Simulation summary

cubic boron monoarsenide (space group F-43m, no. 216) (+4.5% uniaxial strain along [111]) was studied in GFN1-xTB (tight binding), where its effective mass of electrons equals 0.37 m₀.
As measured, Ti3Al (D019, P63/mmc) at ambient pressure has a = 5.729, c = 4.574 Å. As measured, Ti3Al (P63/mmc) at ambient pressure has a density of 4.2 g/cm³. hexagonal trititanium aluminide (space group P6_3/mmc, no. 194) (at 1.5 GPa) was studied in DFT-PBEsol, where its a equals 5.658 Å, its unit-cell parameter c equals 4.588 Å, its mass density equals 4.453 g/cm3, its mean distance to the closest neighbouring atom equals 2.779 Å, its minimum first-shell distance around Ti equals 2.773 Å and its longest Ti–neighbour distance in the first coordination sphere equals 2.885 Å.
ZrTaC2 (space group P4/mmm) was studied in DFT-r2SCAN (remark: doubtful: it includes the strain energy of another functional's geometry), where its enthalpy of mixing ΔH_mix from the Fm-3m end members ZrC and TaC equals -2.716 meV atom⁻¹.
Within rSCAN, rhombohedral InAlO3 (space group R3m, no. 160) (-1.5% biaxial strain in the (0001) plane) is found to have a calculated minimum vertical band gap of 3.348 eV.
Within DFT-PBEsol, cubic Zr3TiC4 (space group Pm-3m, no. 221) is found to have an average DOS within approximately ±0.4 eV of the Fermi level of 0.166 states/eV per atom, a VRH shear modulus G of 171.1 GPa, a polycrystalline Young's modulus (Hill) of 414.2 GPa, a highest Γ-point phonon frequency of the simulation cell of 571.6 cm-1, an enthalpy of mixing ΔH_mix from the Fm-3m end members ZrC and TiC of 69.06 meV atom⁻¹ and a polycrystalline Poisson's ratio ν (Hill average) of 0.211.
Within DFT-r2SCAN, cubic CdIn (space group Fd-3m, no. 227) is found to have an average DOS within approximately ±0.2 eV of the Fermi level of 0.389 states/eV per atom and an average band velocity magnitude at EF of 12.05 10⁵ m/s.
cubic LiGa3 (space group Pm-3m, no. 221) was studied in PET-OMAD-S (machine-learned potential), where its speed of sound (longitudinal, polycrystalline) equals 3.924 km s⁻¹, its isotropic aggregate VS equals 1.709 km s⁻¹ and its Debye temperature derived from elastic moduli equals 228.7 K.
In experiments on Cu (Fm-3m), the volume is 11.81 Å³/atom (diffraction). copper was studied in DFT-PBEsol, where its volume equals 11.3 Å3/atom.
Within rev-vdW-DF2, trigonal ScCuS2 (space group P3m1, no. 156) (+1.6% uniaxial strain along [0001]) is found to have an effective mass of electrons of 0.72 m₀.
tetragonal AgMo3 (space group P4/mmm, no. 123) was studied in PET-OMat-S (machine-learned potential), where its volume equals 16.5 Å3/atom.
Within DFT-PBEsol, cubic KNa2Sb (space group Fm-3m, no. 225) (remark: without LO-TO splitting) is found to have a top zone-centre optical mode of 146 cm-1.
Within PET-OMAD-S (machine-learned potential), B20 ruthenium monosilicide is found to have a speed of sound (longitudinal, polycrystalline) of 6.242 km s⁻¹, an isotropic aggregate VS of 3.301 km s⁻¹ and a Debye temperature derived from elastic moduli of 468.7 K.